DFT results

Q: What does r2SCAN+U give for lanthanum molybdenum oxide (La3Mo2O10) (No. 1)?
A: The volume per atom is 14 Å³ per atom.

Q: What does r2SCAN give for α-Hf2O(PO4)2?
A: The volume per atom is 13 Å³ per atom.

Task: estimate the r2SCAN result for beta-BaZrF6.
Answer: volume per atom 15 Å³ per atom
In the lab, BaZrF6 (Cmme) shows a volume of 15.02 Å³/atom (293 K, diffraction).

Task: estimate the r2SCAN+U result for FeP2O6 (No. 15).
Answer: volume per atom 12 Å³ per atom
In experiments on it, the volume is 12.09 Å³/atom (295 K, diffraction).

Q: What does r2SCAN give for Ba4CaCu2O6(CO3) (Amm2) (remark: Its Cu is formally divalent, but has no moment here. Opposed spins weren't tried, and may lie lower and have a far wider gap, so this state and its values may be false)?
A: The volume per atom is 16 Å³ per atom.

Task: estimate the r2SCAN+U result for LiCo(SO4)F (P-1).
Answer: volume per atom 11 Å³ per atom

Q: What does r2SCAN give for barium strontium tantalum oxide (Ba3SrTa2O9) (No. 164)?
A: The volume per atom is 16 Å³ per atom.
Experimentally, Ba3SrTa2O9 (P63/mmc) has a volume of 16.34 Å³/atom (diffraction).

Task: estimate the r2SCAN+rVV10 result for LiOH·H2O (No. 12).
Answer: volume per atom 7 Å³ per atom
When it is measured, the volume is 7.59 Å³/atom (diffraction).